Computed values

* As₂MoNb [P2₁/m], (010) surface plane, 3.5 Å thin film: PET-MAD-S 1.6 (machine-learned potential) surface energy per unit area 1.27 J/m²
* ordered Ge₀.₅Si₀.₅O₂ [P4̄2₁m], (100) surface plane, 6.5 Å thin film: DFT (PBE) average distance from each atom to its closest neighbor 1.774 Å, separation of the film's two opposite outermost atomic planes 6.267 Å, min. internuclear distance 1.711 Å
* rutile-type O₂Os, tantalum dopant on an osmium site (Ta_Os), substitution level 1/8: revPBE DOS within ~0.4 eV of E_F 0.532 states/eV per atom
* VN [P63mc], (11-20) surface, 7.4 Å film: BLYP work function Φ 3.58 eV [experiment: VN (Fm-3m): work function = 3.56 eV]
* D03 AlCu₃, (110) surface plane, 6.2 Å thin film: DFT-LDA (remark: doubtful: it includes the strain energy of another functional's geometry) surface energy per unit area 2.04 J/m²
* Hf2CN [R-3m], (11-20) surface, 6.4 Å film: PET-OMat-S (machine-learned potential) surface energy per unit area 2.85 J/m²
* AgLiS [I4/mmm]: DFT (PBEsol) electron band mass 0.35 m₀
* ilmenite-type LiNbO₃ [R3̄]: MACE-MPA-0 (machine-learned potential) volume per atom 11.7 Å^3/atom [experiment: volume = 11.26 Å³/atom (diffraction)]
* CoPdNi [I4mm], (110) surface, 9.2 Å film: DFT (PBEsol) DOS within ~0.2 eV of E_F 1.248 states/eV per atom, spin polarization P close to the Fermi level -75.07 %, highest spin magnetic moment among all atomic sites 1.976 μ_B
* WMo2 [P-3m1], (10-10) surface, 7.7 Å film: PET-MAD-S 1.6 (machine-learned potential) surface energy per unit area 3.36 J/m²
* Hf₃S₅Se, ultrathin sheet: DFT (PBEsol) VBM depth below vacuum 6.12 eV
* As₂OSr₄ [I4/mmm], (100) surface plane, 7.3 Å thin film: r2SCAN meta-GGA (remark: doubtful: it includes the strain energy of another functional's geometry) surface energy per unit area 0.90 J/m²
* Rh, (111) surface slab, thickness ~11 Å, Au replacing the outermost Rh atoms: DFT (PBEsol) average distance from each atom to its closest neighbor 2.654 Å, distance between the outermost atomic planes 9.115 Å, substituent–host NN distance in the slab 2.874 Å
* GeSb₂Te₄ [R3̄m], neutral vacant tellurium site (Va_Te) (next to 3 Ge and 3 Te), 28-atom supercell, elemental reference states: LAK (remark: doubtful: it includes the strain energy of another functional's geometry) formation energy E_f 0.18 eV
* Janus SSeSn [P3m1], ultrathin sheet, 2-layer: PBE+D3 theoretical lowest direct bandgap 1.266 eV
* CMo₂ [Pbcn]: DFT-LDA (remark: doubtful: it includes the strain energy of another functional's geometry) enthalpy of formation -0.20 eV per atom [experiment: formation enthalpy = -52.3 kJ/mol (orthorhombic, 298 K)]
* ordered MgS₀.₅Se₀.₅ [P3m1], (112̄0) surface plane, 4.1 Å thin film: DFT (PBE) surface energy per unit area 0.40 J/m²
* Pt3S2Se4 [P-3m1], I substituting for Se (site 2 of 2), 1 in 16: revPBE DOS within ~0.4 eV of E_F 0.263 states/eV per atom
* OPb, ultrathin sheet: DFT (PBEsol) electron affinity 2.16 eV
* GeSiTi [Fdd2], (100) surface plane, 6.1 Å thin film: DFT (PBEsol) theoretical energy gap 0.00 eV
* ordered W₀.₅Mo₀.₅Te₂ [Pmma], neutral vacant tellurium site (Va_Te) (next to 2 Mo and 1 W), 24-atom simulation cell: rev-vdW-DF2 average outward movement of the atoms coordinating the defect site -0.113 Å, largest atomic shift in the host crystal 0.147 Å
* MgNbO₆Ta [P4̄2₁m], (100) surface plane, 9.5 Å thin film: WC (remark: doubtful: it includes the strain energy of another functional's geometry) surface energy per unit area 1.17 J/m²
* CoFe₄ [I4/mmm]: LDA (VWN) DOS within ~0.2 eV of E_F 0.715 states/eV per atom, spin polarization P close to the Fermi level 16.79 %, highest spin magnetic moment among all atomic sites 2.600 μ_B
* vacancy-ordered double perovskite Cs₂I₆Sn, (111) surface plane, 7.0 Å thin film: DFT (PBE) average distance from each atom to its closest neighbor 3.154 Å, separation of the film's two opposite outermost atomic planes 3.377 Å, min. internuclear distance 2.917 Å
* Sc2AlBP4 [Cm]: PET-OMat-S (machine-learned potential) incompressibility 75 GPa
* S₂Se₂SnV [Pm], ultrathin sheet, layer count 1: PBE+D3(BJ) cleaving energy 0.44 J/m²
* CoNiS₂ [P3̄m1], (101̄0) surface plane, 5.8 Å thin film: MACE-MPA-0 (machine-learned potential) surface energy per unit area 0.39 J/m²
* AuGa [Pnma]: PBE+D4 DOS within ~0.2 eV of E_F 0.270 states/eV per atom
* aphthitalite (K₁.₅Na₀.₅SO₄): HSE03 theoretical energy gap 7.14 eV
* ordered In₀.₆₂₅Al₀.₃₇₅N [Cm], neutral vacant nitrogen site (Va_N) (site 6 of 8), 32-atom supercell, elemental reference states: PET-OMat-S (machine-learned potential) formation energy E_f 2.49 eV
* face-centered cubic Au, (110) surface plane, 5.7 Å thin film: DFT-LDA work function Φ 5.38 eV [experiment: work function = 5.2 eV (fcc, single crystal, (110) face)]
* FeB-type HfSi [Pnma], (100) surface plane, 3.5 Å thin film: optB88-vdW surface energy per unit area 2.52 J/m²